Simulation summary

Compound  Symmetry  Case  Theory  Remark  Result  measured
ordered Sn0.4Si0.6  Imm2, No. 44  [100]–[001] shear strain: +2.25%  PBE+D3(BJ)  -  density of states within about 0.2 eV of the Fermi energy 0.064 states/eV per atom  -
ZnSiN2  R3m  -1.6% biaxial strain in the (0001) plane  DFT-PBE  without LO-TO splitting  highest-frequency Γ mode without LO–TO splitting 1005 cm^-1  -
ordered Ga0.25Al0.75N  Cm, No. 8  -1% isotropic strain within the (001) plane  PET-OMAD-S (machine-learned potential)  -  E_strain 2.458 meV/atom; mean in-plane stress (negative in compression) -3.743 GPa  -
ordered Mg1.5Zn0.5SiO4  R-3m, No. 166  -  HSE06@PBE  -  theoretical electronic band gap 5.47 eV  -
PtZrS4  P2/m, No. 10  +0.75% isotropic strain within the (100) plane  rev-vdW-DF2  -  average volume per atom 20.5 Å³ per atom  -
NiPt2Co2Fe5  P4/mmm, No. 123  under uniaxial strain of -2% in the [110] direction  DFT-PBEsol  -  unit-cell edge length a 2.644 Å; lattice parameter c 16.98 Å; volumetric mass density 11.84 g/cm³; nearest-neighbor distance averaged over all atoms 2.466 Å; distance from nickel to the closest atom in its first coordination shell 2.468 Å; maximum first-shell Ni–neighbour separation r_max 2.644 Å  -
Cd3Br4Cl2  P-1, No. 2  -  PBE0@PBE  -  theoretical Eg (direct) 5.000 eV  -
AgCuSe (copper silver selenide)  Cmcm, No. 63  -  MACE-MPA-0+D3(BJ) (machine-learned potential)  -  minimum optical phonon frequency ω_min at the Γ point (imaginary modes negative) 37.78 cm^-1  -
ordered In0.125Ga0.625Al0.25As  Cm, No. 8  -  rSCAN  doubtful: it includes the strain energy of another functional's geometry  E_form -0.47 eV/atom  -
Bi2O2Se (bismuth oxyselenide)  I4/mmm, No. 139  under 3 GPa pressure  DFT-PBE  -  average volume per atom 18.4 Å³ per atom  Bi2O2Se (I4/mmm) at ambient pressure: volume 18.49 Å³/atom (diffraction)
InBNP  P-6m2  at 1 GPa  GW (G0W0 from PBE)  -  theoretical electronic band gap 0.81 eV  -
CrMoW2N4  P3m1, No. 156  -  r²SCAN+rVV10  -  density of states within about 0.4 eV of the Fermi energy 0.503 states/eV per atom  -
WNbTe4  -  free-standing 2D crystal, both in-plane lattice constants changed by +1%  DFT-r2SCAN  -  E_vac − EF 5.06 eV  -
orthorhombic palladium diselenide  -  -  vdW-DF-cx  -  average volume per atom 20.2 Å³ per atom  volume 21.20 Å³/atom (diffraction)
ordered NiGe0.5Si0.5  Pmm2, No. 25  -1% isotropic strain within the (001) plane  DFT-PBEsol  -  average volume per atom 11.9 Å³ per atom  -
ZnWO4 (zinc tungstate)  F-43m, No. 216  -  revPBE  doubtful: it includes the strain energy of another functional's geometry  E_form -1.87 eV/atom  ZnWO4 (P2/c): formation enthalpy -293 kcal/mol (298 K)
NiPt2RuSi2  R-3m, No. 166  under 20 GPa pressure  DFT (LDA)  -  density of states within about 0.2 eV of the Fermi energy 0.787 states/eV per atom  -
Al2PBi  R3m, No. 160  -  DFT-PBEsol  -  volumetric mass density 4.748 g/cm³; nearest-neighbor distance averaged over all atoms 2.471 Å; unit-cell edge length a 4.160 Å; lattice parameter c 20.58 Å; average nearest-neighbor distance at the 4-coordinate P site 2.459 Å  -
In2SeS  -  sheet, -1% biaxial strain in its plane  DFT-PBE  -  theoretical electronic band gap 1.72 eV  -
In4GaScN6  Cm  on the lattice of In4GaAlN6  optB88-vdW  -  orientationally averaged effective hole mass (harmonic average) 0.438 m0  -
In3AlP2As2  R3m  -  DFT-PBEsol  -  volumetric mass density 4.759 g/cm³; nearest-neighbor distance averaged over all atoms 2.523 Å; unit-cell edge length a 4.153 Å; lattice parameter c 40.86 Å; average nearest-neighbor distance at the 4-coordinate As site 2.574 Å  -
SiPBr  Ima2  +2% uniaxial strain along [001]  PBE+D3(BJ)  -  maximum first-shell P–neighbour separation r_max 2.155 Å; average transverse strain -0.785 %  -
ZrLu3N4  Pm-3m, No. 221  -  DFT-PBE  -  E_form -1.79 eV/atom  -
luberoite (Pt5Se4)  -  -  WC  -  density of states within about 0.4 eV of the Fermi energy 0.341 states/eV per atom  -
PbSb2Te4  -  free-standing 2D crystal  DFT-PBEsol  -  nearest-neighbor distance averaged over all atoms 3.056 Å; thickness excluding van der Waals radii 11.11 Å; unit-cell edge length a 4.306 Å; average nearest-neighbor distance at the 6-coordinate Pb site 3.183 Å  -
Sn6PrLu  P4/mmm, No. 123  -0.8% isotropic strain within the (001) plane  SevenNet-0 (machine-learned potential)  -  E_strain 0.282 meV/atom; mean in-plane stress (negative in compression) -0.183 GPa  -
gamma-sodium ferrite  -  initialized in the P212121 phase  PET-OMat-S (machine-learned potential)  not the ground state  average volume per atom 14.6 Å³ per atom  NaFeO2 (Pna21): volume 13.60 Å³/atom (diffraction)
wurtzite gallium phosphide  P6_3mc, No. 186  under uniaxial strain of -2.4% in the [0001] direction  DFT-PBEsol  -  unit-cell edge length a 3.847 Å; lattice parameter c 6.164 Å; volumetric mass density 4.234 g/cm³; nearest-neighbor distance averaged over all atoms 2.331 Å; distance from phosphorus to the closest atom in its first coordination shell 2.331 Å; maximum first-shell P–neighbour separation r_max 2.345 Å  GaP (P63mc): a = 3.842, c = 6.335 Å (nanostructure, synchrotron X-ray diffraction); unstrained GaP (F-43m): density 4.125 g/cm³ (polycrystal, pycnometer)
Al9MoTaTi  Fmm2, No. 42  -  DFT-PBE  -  E_form -0.35 eV/atom  -
ZnPbS2  P6_3mc, No. 186  -  DFT-PBE  doubtful: it includes the strain energy of another functional's geometry  E_form -0.57 eV/atom  -
SnHfPb2O6  Pmm2, No. 25  -  PW91  -  theoretical electronic band gap 2.42 eV  -
Rb2PdCl4  P4/mmm  -  DFT-PBE  -  E_form -1.44 eV/atom  -